When InSn₄Bi (C2/m) is calculated with r²SCAN, the G-modulus is 7 GPa and the modulus of elasticity in tension is 19 GPa.

When MnZr₂₄W₇N₄₈ (Cm) is calculated with r²SCAN, the G-modulus is 81 GPa and the modulus of elasticity in tension is 212 GPa.

We ran r2SCAN+U on MgVO₃ (Cmcm) and found that its G-modulus is 37 GPa and its modulus of elasticity in tension is 100 GPa.

We ran r2SCAN+rVV10 on Mo₂SeS₃ (P3m1) and found that its G-modulus is 39 GPa and its modulus of elasticity in tension is 94 GPa.

When Y4InTe3 (Cmmm) is calculated with r²SCAN, the G-modulus is 31 GPa and the modulus of elasticity in tension is 80 GPa.

We ran r2SCAN+rVV10 on HfNbB4 (Immm) and found that its G-modulus is 234 GPa and its modulus of elasticity in tension is 548 GPa. As measured, Nb0.5Hf0.5B2 (alloy, P6/mmm) has a Young's modulus of 586 GPa (97.4% dense, micro-indentation at 3 N).

When Sc₁₆RuMo₇O₄₈ (Fmmm) is calculated with r²SCAN, the G-modulus is 88 GPa and the modulus of elasticity in tension is 230 GPa.

When CeAsO₃ (P2₁/c) is calculated with r2SCAN+rVV10, the G-modulus is 42 GPa and the modulus of elasticity in tension is 112 GPa.

We ran r²SCAN on B19′ ZrCu martensite and found that its G-modulus is 37 GPa and its modulus of elasticity in tension is 101 GPa. Experimentally, ZrCu (amorphous) has a shear modulus of 28.7 GPa (ultrasonic velocity) and a Young's modulus of 83.5 GPa.

When orthorhombic lutetium tungstate is calculated with r²SCAN, the G-modulus is 20 GPa and the modulus of elasticity in tension is 51 GPa.

We ran r2SCAN+rVV10 on CuZn₃InS₅ (P1) and found that its G-modulus is 31 GPa and its modulus of elasticity in tension is 83 GPa.

We ran r²SCAN on La₁₁Ni₄In₉ (Cmmm) and found that its G-modulus is 27 GPa and its modulus of elasticity in tension is 70 GPa.